Computed values

Formula & Space group & Case & Method & Result & observed \\
\hline
CaLaAlO$_4$ & I4mm & - & HSE06 hybrid DFT & calculated max. energy gap near E$_F$ 4.518 eV; calculated gap between the highest occupied and lowest unoccupied levels 4.518 eV & - \\
SiS2 & - & Se substituting for S in a sheet, 1 in 24 & HSE06@PBE & calculated max. energy gap near E$_F$ 2.655 eV; calculated gap between the highest occupied and lowest unoccupied levels 2.655 eV & - \\
Al$_2$TaNbN$_4$O$_2$ & P1 & C$_{N}$ defect (site 3 of 4), substituted fraction x = 1/12 & HSE06@PBE & calculated max. energy gap near E$_F$ 2.269 eV; calculated gap between the highest occupied and lowest unoccupied levels 1.887 eV; cell spin magnetic moment 1 μB; max. atomic spin moment m$_s$ 0.187 μB & - \\
BiSb$_3$Te$_6$ & Cm & O$_{i}^{×}$ defect, 30-atom simulation cell & HSE06 hybrid DFT & calculated max. energy gap near E$_F$ 0.385 eV; calculated gap between the highest occupied and lowest unoccupied levels 0.385 eV & undoped BiSb3Te6 (alloy, R-3m): band gap 0.17 eV (FTIR absorption edge) \\
Ge3Si3N8 & R3 & C substituting for N (next to 3 Ge), 1 in 16 & DFT (PBE) & calculated max. energy gap near E$_F$ 1.507 eV; calculated gap between the highest occupied and lowest unoccupied levels 0.962 eV & - \\
2H-molybdenum diselenide & - & - & HSE06 hybrid DFT & calculated max. energy gap near E$_F$ 1.353 eV; calculated gap between the highest occupied and lowest unoccupied levels 1.353 eV & band gap 1.1 eV (2H, indirect) \\
NaCl-type magnesium telluride & - & Vac$_{Mg}^{×}$ defect, 54-atom simulation cell & DFT-LDA & calculated max. energy gap near E$_F$ 0.476 eV; calculated gap between the highest occupied and lowest unoccupied levels 0.000 eV & undoped MgTe (phase not stated): band gap 3.5 eV (approximate) \\
LiBiTi$_2$O$_6$ & Pm & Vac$_{O}^{×}$ defect (next to 2 Li and 2 Ti), 30-atom simulation cell & DFT (PBE) & calculated max. energy gap near E$_F$ 2.617 eV; calculated gap between the highest occupied and lowest unoccupied levels 0.070 eV & - \\
delafossite CuInO2 & R-3m & Pb substituting for In, 1 in 7 & DFT (PBEsol) & calculated max. energy gap near E$_F$ 1.089 eV; calculated gap between the highest occupied and lowest unoccupied levels 0.000 eV & - \\
GaTe & - & Sb substituting for Te in a sheet, 1 in 18 & r2SCAN meta-GGA & calculated max. energy gap near E$_F$ 1.288 eV; calculated gap between the highest occupied and lowest unoccupied levels 0.186 eV & - \\
GaN (gallium nitride) & - & - & GLLB-SC & calculated max. energy gap near E$_F$ 2.923 eV; calculated gap between the highest occupied and lowest unoccupied levels 2.923 eV & band gap 3.44 eV (wurtzite, 300 K) \\
PtPdSe2S2 & P-1 & Br substituting for Se (next to 2 Pt and 1 Se), 25% Br & HSE03 & calculated max. energy gap near E$_F$ 0.675 eV; calculated gap between the highest occupied and lowest unoccupied levels 0.675 eV; cell spin magnetic moment 1 μB; max. atomic spin moment m$_s$ 0.383 μB & - \\